First-principles data

When TaHfSi (Ima2) is calculated with SevenNet-l3i5 (machine-learned potential), the shear modulus (Hill average) is 63.48 GPa, the Young's modulus (Hill average) is 168.9 GPa, the Poisson's ratio (Hill average) is 0.330, the longitudinal speed of sound in a polycrystal is 4.514 km/s, the transverse speed of sound in a polycrystal is 2.272 km/s and the elastic Debye temperature is 292.5 K.
We ran PBE+D3 on the Cu3KS2 (100) surface (C2/m) (6.6 Å thick film) (remark: doubtful: it includes the strain energy of another functional's geometry) and found that its surface energy is 0.67 J/m2.
When AlInS3 (R3c) is calculated with SevenNet-0 (machine-learned potential), the formation energy is -0.74 eV/atom.
We ran PBEsol+D3(BJ) on ZnCd2O3 (P-3m1) and found that its density of states within about 0.4 eV of the Fermi level is 0.030 states/eV per atom.
We ran PW91 on As substituting for Se in MgZn2S2Se (P3m1) (under +1.5% of biaxial strain in the (0001) plane (on the ordered crystal's own axes), 1 in 4) (remark: doubtful: it includes the strain energy of another functional's geometry) and found that its substitution energy is 2.01 eV.
Experimentally, GeO2 (P42/mnm) has a volume of 9.22 Å³/atom (diffraction). We ran rigid-ion Morse (force field) on beta-quartz germania and found that its volume is 17.1 Å³/atom.
We ran PBE+D3(BJ) on MoReS2Te2 (P3m1) and found that its density of states within about 0.4 eV of the Fermi level is 0.417 states/eV per atom.
We ran DFT (r2SCAN) on the VTiTa2C4 (010) surface (C2/m) (4.6 Å thick film) (remark: doubtful: it includes the strain energy of another functional's geometry) and found that its surface energy is 3.67 J/m2.
When Au2Mn (I4/mmm) is measured, the saturation moment per atom is 1.13 μB (tetragonal, in a saturating field, field-induced ferromagnetic state, fields up to 300 kOe, pulsed-field magnetization). When Au2Mn (I4/mmm) is calculated with optB86b-vdW, the net magnetic moment is 1.32 μB/atom.
We ran revTPSS on cobalt metastannate (R-3) and found that its net magnetic moment is 0.60 μB/atom.
When Pt substituting for Cu in MgCuAs (P4/nmm) (1 in 8) is calculated with vdW-DF-cx (remark: doubtful), the density of states within about 0.4 eV of the Fermi level is 0.162 states/eV per atom.
We ran PBE+D3(BJ) on a nanosheet of NbIr2BiS8 (Pmn2_1) (1L) (remark: doubtful) and found that its electron affinity is 5.59 eV.
We ran DFT-PBE on Al3InN2As2 (P3m1) and found that its density is 4.331 g/cm³, its mean distance to the nearest neighbour is 2.091 Å, its lattice constant a is 3.687 Å, its lattice constant c is 12.16 Å, its mean distance from Al to its nearest neighbour is 1.984 Å and its mean distance from In to its nearest neighbour is 2.237 Å.
When Si2GeSn (P3m1) is calculated with HSEsol, the calculated smallest direct gap is 0.206 eV.
When substitutional Sn on the Al site (Sn(Al)) (next to 8 Al and 4 Ti) in AlGaTi (I-4m2) (site fraction 1/8) is calculated with DFT-PBE, the density of states within about 0.4 eV of the Fermi level is 0.480 states/eV per atom.
When a nanosheet of WMo3S8 is calculated with hybrid DFT (HSE06), the ionization energy is 6.25 eV.
We ran DFT-PBEsol on Au2AgCa3PSb2 (Pm) and found that its mean distance from Ag to its 4 nearest neighbours is 2.806 Å and its mean distance from Au to its 4 nearest neighbours is 2.804 Å.
We ran MACE-MPA-0 (machine-learned potential) on the neutral Li self-interstitial (Li(i)) in TaLi2SbO6 (R3) (40-atom host supercell, chemical potentials taken from the elemental phases) and found that its formation energy is -1.09 eV.
When the eta2-CuAl (100) surface (18.7 Å thick film) is calculated with DFT-PBEsol, the work function is 3.99 eV.
Experimentally, CsBr (CsCl structure, Pm-3m) has a longitudinal speed of sound of 2.464 km/s (polycrystal, derived from elastic constants and density, VRH average). Experimentally, CsBr (CsCl type, Pm-3m) has a transverse speed of sound of 1.413 km/s (single crystal, 286 K, Hill average of single-crystal constants, ultrasonic pulse). Experimentally, CsBr (Pm-3m) has a Debye temperature of 145 K (single crystal, calorimetric, specific heat at 1.7-20 K). We ran DFT (LDA) on B1 cesium bromide and found that its longitudinal speed of sound in a polycrystal is 2.565 km/s, its transverse speed of sound in a polycrystal is 1.296 km/s and its elastic Debye temperature is 123.2 K.
We ran DFT-PBEsol on substitutional In on the Al site (In(Al)) in Al2Nb3Ti3C4 (P-3m1) (16.7% In doping) and found that its density of states within about 0.4 eV of the Fermi level is 0.308 states/eV per atom.
We ran DFT-PBE on the WC-type niobium mononitride (11-20) surface (P-6m2) (7.4 Å thick film) and found that its surface energy is 2.84 J/m2.
When the Mo3W (0001) surface (R-3m) (3.7 Å thick film) is calculated with DFT-PBE, the work function is 4.08 eV.
When MgGeN2 (Pna21) is measured, the band gap is 4.28 eV (film, optical transmittance). When orthorhombic magnesium germanium nitride (Pna2_1) is calculated with PBE0@PBE, the calculated smallest direct gap is 4.759 eV.
We ran DFT-PBEsol on the NbTa2Si6 (001) surface (C222) (13.1 Å thick film) and found that its density of states within about 0.2 eV of the Fermi level is 0.652 states/eV per atom.
When As substituting for S (site 3 of 5) in Zn6S5Se (P3m1) (1 in 20) is calculated with SevenNet-0 (machine-learned potential), the substitution energy is 1.94 eV.
We ran DFT-PBE on In3Al2BP3Sb3 (P31m) (remark: doubtful: it includes the strain energy of another functional's geometry) and found that its energy of mixing from InAlPSb and InBPSb in the P3m1 structure is -13.76 meV/atom.
We ran DFT-PBE on the chalcopyrite lithium gallium telluride (110) surface (4.5 Å thick film) and found that its surface energy is 0.24 J/m2.
Experimentally, AlN (P63mc) has an ionisation energy of 9.5 eV (air-exposed epitaxial film, unchanged after sputter and anneal, synchrotron ARUPS). We ran SCAN on the (110) surface of AlN (F-43m) (9.3 Å film) and found that its ionization energy is 5.90 eV.
In the lab, WS2 (R3m) shows an electron affinity of 3.62 eV (film, 1 layer, inverse photoemission with UPS). We ran rev-vdW-DF2 on a nanosheet of tungsten disulphide (P6_3/mmc) (1L) and found that its electron affinity is 3.94 eV.
We ran PET-OMAD-S (machine-learned potential) on In6As2PSb3 (P31m) and found that its shear modulus (Hill average) is 20.25 GPa, its Young's modulus (Hill average) is 53.09 GPa, its highest zone-centre vibration of the computed cell is 294.4 cm⁻¹, its energy of mixing from In2PSb and In2AsSb in the P3m1 structure is -1.245 meV/atom, its Poisson's ratio (Hill average) is 0.311 and its Vickers hardness (empirical estimate) is 3.057 GPa.
When Fe2KAs2 (I4/mmm) is calculated with AM05, the density of states within about 0.2 eV of the Fermi level is 0.861 states/eV per atom, the spin polarisation near the Fermi level is -64.98 % and the largest spin moment on one atom is 0.782 μB.